- CaMgCu [P21/c], (110) slab, slab thickness = 8.3 Å: r²SCAN work function 2.92 eV
- NbMo2Al8, (100)-oriented slab, ~14 Å thick, indexed on the ordered crystal's axes, outermost Al replaced by Cu: rev-vdW-DF2 work function 4.73 eV
- HfZr2TiN4 [P-6m2], (11-20) surface, 4.6 Å film: r2SCAN+SOC work function 3.69 eV
- IrNiSi [F-43m], (110) slab, slab thickness = 3.8 Å: r2SCAN+rVV10 work function 5.27 eV
- triclinic IrTe2, (100) slab, slab thickness = 9.1 Å: r²SCAN work function 4.95 eV [measured: IrTe2 (P-3m1): work function 5.3 eV (single crystal, (001) face, 298 K, photoemission secondary-electron edge)]
- Zr3ZnN [Cmcm], (110) surface, 9.5 Å film: PBEsol work function 3.31 eV
- VSnS2Se2 [P2/m], sheet, 1 layer: LDA (remark: doubtful) work function 5.84 eV
- FeBi2 [I4/mcm], (101) slab, slab thickness = 6.5 Å: r²SCAN (remark: doubtful) work function 4.16 eV
- HfCu2 [I4/mmm], (110) surface, 11.5 Å film: r²SCAN work function 4.38 eV
- TaWCo4 [P-3m1], (10-10) surface, 4.0 Å film: PBEsol work function 4.34 eV
- Fe2Pd8Sb [C2/m], (100) surface, 20.0 Å film: r²SCAN work function 4.36 eV
- Fe6ZrGe4 [R-3m], (0001) surface, 13.1 Å film: r2SCAN+rVV10 (remark: not the ground state) work function 5.21 eV
- Ag4Cu [R-3m], (10-11) slab, slab thickness = 9.8 Å: PBEsol work function 4.34 eV
- ZrPd2Cu, (100)-oriented slab, ~8 Å thick ({110} of the parent tetragonal lattice): vdW-DF3-opt1 work function 4.43 eV
- Mg3Pd3Ga2 [Cmcm], (010) surface, 9.9 Å film: HSE06 (remark: doubtful) work function 4.07 eV
- Y2FeCo3 [P63/mmc], (10-10) slab, slab thickness = 8.8 Å: PBEsol work function 2.92 eV
- MnPt2Zn8 [Immm], (010) slab, slab thickness = 3.5 Å: r2SCAN+rVV10 (remark: not the ground state) work function 4.28 eV
- YbFe2 [P63/mmc], (10-10) slab, slab thickness = 8.6 Å: r²SCAN work function 2.96 eV
- Rh5InAl4 [P4/mmm], (101) slab, slab thickness = 8.7 Å: r²SCAN work function 3.81 eV
- AgCuAl [P21/m], (001) surface, 8.2 Å film: r²SCAN work function 4.04 eV
- SrAu2Ga2Sn [P-3m1], (11-20) slab, slab thickness = 6.8 Å: HSE12s work function 3.73 eV
- Sc3Zr2Co2, (001)-oriented slab, thickness t ≈ 15 Å (ordered-cell indices): HSE06 work function 2.73 eV
- TaNiGe [Pnma], (010) slab, slab thickness = 3.7 Å: r2SCAN+rVV10 work function 4.58 eV
- MgY2Ag, (110)-oriented slab, roughly 10 angstroms thick: HSE06 work function 3.66 eV